Calculated properties

LDA gives Zn substituting for Cu in CuInSiTe4 [I-4] (1 in 5) (remark: doubtful: it includes the strain energy of another functional's geometry) a substitutional energy of 0.18 eV.

HSE gives V(Si)⁰ (site 2 of 3) in Ta₄MoSi₃C₈ [P3m1] (48-atom cell, from the pure elements) (remark: doubtful: it includes the strain energy of another functional's geometry) an E_form of 3.23 eV.

GGA-PBEsol gives rhombohedral barium bismuthate a cell volume per atom of 16.4 Å³ per atom. When BaBiO3 (R-3) is measured, the volume is 16.58 Å³/atom (diffraction).

r2SCAN+rVV10 gives the (010) surface plane of Sc₂FeC₂ (scandium iron carbide) [C2/m] (9.2 Å film) an E_vac − EF of 3.91 eV.

HSE predicts that ordered InTe₀.₂₅S₀.₇₅ [Fmm2] has an average bond length from S to its 2 closest atoms of 2.493 Å.

GGA-PBEsol predicts that Mg(In) (6-fold site) in intermetallic In₇Sn₃ [P6₃mc] (1 in 28) has an electronic DOS in a window of about ±0.4 eV centered on the Fermi energy of 0.493 states/eV per atom.

r2SCAN+SOC predicts that W substituting for Nb in Zr3Nb2MoN6 [P-6m2] (1 in 8) has an electronic DOS in a window of about ±0.4 eV centered on the Fermi energy of 0.422 states/eV per atom.

HSE predicts that Ba(Cs) in CsTe (cesium telluride) [Pbam] (12.5% Ba) has a computed width of the largest electronic gap close to EF of 0.911 eV, a computed gap between the highest occupied and lowest unoccupied levels of 0.000 eV, a total spin moment ms of the cell of 1 μ_B and a largest on-site spin moment of 0.141 μ_B.